Simulation summary

tetragonal Co2NiRuSi8 in P4/mmm, no. 123 by PET-OMat-S (machine-learned potential) => shear modulus (VRH average) 55.75 GPa, Hill-averaged Young's modulus 150.1 GPa, maximum zone-centre vibrational frequency of the computational cell 400.1 cm⁻¹, alloy formation enthalpy from the Pm-3m parent compounds Ni3RuSi8 and Co3RuSi8 -9.203 meV per atom, Poisson's ratio (Voigt–Reuss–Hill average) 0.346, longitudinal sound velocity vl (polycrystalline) 6.806 km/s
orthorhombic NiCo3Si8 in Cmmm, no. 65, neutral Co antisite on the Si site (next to 4 Co), 24-site supercell by GGA-PBEsol => mean density of states in a window of roughly ±0.4 eV centred on EF 0.368 states/eV per atom, spin polarisation of the electronic states near the Fermi level -1.72 %, total magnetic moment per cell 0.677 μ_B
trigonal ordered W0.5Mo0.5Al5 in P312, no. 149, substitutional Cd on the Al site (site 2 of 5), on 1 of 30 sublattice sites by GGA-PBE => mean density of states in a window of roughly ±0.4 eV centred on EF 0.230 states/eV per atom
orthorhombic HfZrC in Pmn2_1, no. 31, substitutional Ta on the Hf site, on 1 of 8 sublattice sites by DFT-LDA => mean density of states in a window of roughly ±0.4 eV centred on EF 0.623 states/eV per atom
Pb4C3Ge in P-4m2, neutral C-on-Pb antisite (next to 2 C), 32-atom cell by r²SCAN => mean density of states in a window of roughly ±0.4 eV centred on EF 0.191 states/eV per atom
Mg2SnO4 in Pbam, (100) surface, 7.8 Å film by HSE06@PBE => computed Eg (direct) 3.527 eV
As in Cmce, sheet, 1 layer by PBE+D3 => electron affinity χ 3.83 eV
trigonal Ga3AsSb2 in P3m1, no. 156 by GGA-PBE => mean density of states in a window of roughly ±0.4 eV centred on EF 0.052 states/eV per atom
rhombohedral CuZn in R-3m, no. 166 by WC (remark: doubtful: it includes the strain energy of another functional's geometry) => formation energy per atom -0.07 eV atom⁻¹ [experiment: CuZn (Pm-3m): formation enthalpy -23.9 kJ/mol]
tetragonal CdCuF4 in I4/mcm, no. 140 by LDA+U => net magnetization 0.17 μB/atom
Janus PtSSe in P3m1, sheet, 2 layers by PBE+D3(BJ) => computed Eg (direct) 0.875 eV
tetragonal Hf4CN2 in I4/mmm, no. 139, substitutional B on the N site, on 1 of 10 sublattice sites by r²SCAN (remark: doubtful) => energy of substitution 2.60 eV
CuTiO2 in R-3m, (11-20) surface, 8.7 Å film by rev-vdW-DF2 => WF 3.60 eV
(100)-oriented tetragonal CsLiTeO4 surface in I-4, no. 82, thickness t = 6.0 Å by GGA-PBE => specific surface energy 0.19 J/m^2
tetragonal BP in I-4m2, no. 119, substitutional Ge on the B site, doped at 1 in 16, biaxially strained by +1.5% in the (001) plane by GGA-PBE => a 3.264 Å, unit-cell edge length c 4.584 Å, mean dopant–neighbour distance over the 4 closest atoms 2.246 Å, volumetric strain based on volume per atom 1.446 %
LuSe, (110)-cut slab, around 10 angstroms thick, outermost lutetium swapped out for lead by GGA-PBEsol => WF 3.24 eV